Formula, Symmetry, Case, experiment, Theory, Result
CsCdAuS2, Cmme, -, "a = 6.583, b = 14.055, c = 6.037 Å (diffraction, on the paper's own axes)", DFT (PBE), lattice parameter along the a axis 6.847 Å; lattice constant b 14.193 Å; unit-cell edge length c 6.217 Å
2H-tungsten diselenide, -, -, "formation enthalpy = -185.3 kJ/mol, or -0.6402 eV/atom (298 K)", PBE0, enthalpy of formation -0.64 eV atom⁻¹
RuB2-type osmium diboride, -, -, -, optB88-vdW, C33 723 GPa; C44 180 GPa; C66 186 GPa
rock-salt LiCl, Fm-3m, -, zone-centre TO phonon = 191 cm⁻¹ (infrared reflectivity oscillator fit), vdW-DF2, TO(Γ) frequency 145 cm-1
Bi2 Cl3 Cs3 I6, P-3m1, -, -, "r2SCAN+rVV10, corrected for spin-orbit coupling", enthalpy of formation -1.27 eV atom⁻¹
Ba1 Hg1 S2, Pmc21, geometry: r2SCAN-rVV10, -, DD-RSH-CAM with spin-orbit coupling, theoretical electronic band gap 2.39 eV
C40 tantalum disilicide, P6422, -, "a = 4.783, c = 6.565 Å (hexagonal)", revPBE, lattice parameter along the a axis 4.823 Å; unit-cell edge length c 6.618 Å
zinc telluride, -, -, "shear modulus = 23 GPa (polycrystal, 298 K), Young's modulus = 61.1 GPa, Poisson's ratio = 0.31, C11 = 71.3 GPa (300 K), C12 = 40.7 GPa (cubic)", MS2, effective isotropic shear modulus μ 25.4 GPa; isotropic modulus of elasticity E 65.0 GPa; isotropic Poisson's ratio 0.282; C11 71.5 GPa; C12 39.0 GPa; C13 39.0 GPa
gallium antimonide, -, -, "C44 = 43.2 GPa (zinc blende, 300 K)", BLYP, C33 61.1 GPa; C44 32.9 GPa; C66 32.9 GPa